First-principles data

| Compound | Space group | Case | expt. | Theory | Remark | Result |
|---|---|---|---|---|---|---|
| SrSnF$_6$ | R$\bar{3}$m | - | - | LDA | - | average volume per atom 12.8 A^3/atom |
| MgH12TeO9 | R3 | - | - | DD-RSH-CAM | - | theoretical VBM–CBM gap 7.64 eV |
| Mg$_3$CdZn$_3$O$_7$ | R3m | -1.2% biaxial strain in the (0001) plane | - | PBEsol | - | conduction-band effective mass 0.22 m₀ |
| A15 Nb$_3$Au | - | -3% biaxial strain in the (111) plane | unstrained Nb3Au (A15, Pm-3n): a = 5.202 Å | r²SCAN | - | unit-cell edge length a 5.183 Å; density ρ 11.38 g/cm3; mean NN distance 2.662 Å; shortest bond length from Nb to its first coordination sphere 2.593 Å; longest Nb bond length in the first coordination shell 3.322 Å; strain perpendicular to the (111) plane 4.069 % |
| Ba2CuB2O6 | R-3m | - | - | r²SCAN | - | ΔH$_f$ -2.54 eV per atom |
| La$_2$NiO$_4$ | I4/mmm | - | volume 13.52 Å³/atom (diffraction) | PBEsol | doubtful | average volume per atom 12.9 A^3/atom |
| SnBr$_2$O$_3$S$_2$ | P3$_1$21 | - | - | rev-vdW-DF2 | - | ΔH$_f$ -0.82 eV per atom |
| Co$_3$Ni | P6$_3$/mmc | - | - | PBEsol+SOC | - | near-Fermi-level density of states (DOS, window half-width ≈ 0.2 eV) 0.689 states/eV per atom; maximum spin magnetic moment on a single atom 1.614 Bohr magnetons; maximum on-site orbital magnetic moment (absolute value) 0.066 Bohr magnetons |
| TiSn3S7Te | P3m1 | - | - | rev-vdW-DF2 | - | near-Fermi-level density of states (DOS, window half-width ≈ 0.4 eV) 0.337 states/eV per atom |
| C18H12N4 | P-1 | - | - | HSE06+D3 | - | conduction-band effective mass 1.61 m₀ |
| Ti$_2$PtSe$_6$ | C2/m | - | - | LDA | doubtful: it includes the strain energy of another functional's geometry | ΔH$_f$ -0.82 eV per atom |
| TiAg$_3$ | Fm$\bar{3}$m | - | - | AM05+SOC | - | near-Fermi-level density of states (DOS, window half-width ≈ 0.2 eV) 0.939 states/eV per atom |
| BaLaTi2S5 | P4/mmm | - | - | r²SCAN | - | elastic stiffness constant C$_{33}$ 114.7 GPa; elastic stiffness constant C$_{44}$ 27.30 GPa; Poisson's ratio from the Hill-averaged bulk and shear moduli 0.275; polycrystalline P-wave velocity 5.430 km/s; isotropic aggregate V$_S$ 3.023 km/s; Debye temperature from elastic constants 356.9 K |
| LiIBr2 | P6_3/mmc | - | - | PET-MAD-S 1.6+D3(BJ) (machine-learned potential) | - | average volume per atom 29.9 A^3/atom |
| MgCdTe2 | P4/mmm | - | - | r²SCAN | - | density ρ 5.944 g/cm3; mean NN distance 3.013 Å; unit-cell edge length a 4.261 Å; c-axis lattice parameter 6.031 Å; average Te-site bond length (6 nearest neighbors) 3.014 Å |
| CrIr$_3$ | P6$_3$/mmc | - | - | LDA | - | total magnetic moment per atom 0.00 Bohr magnetons per atom |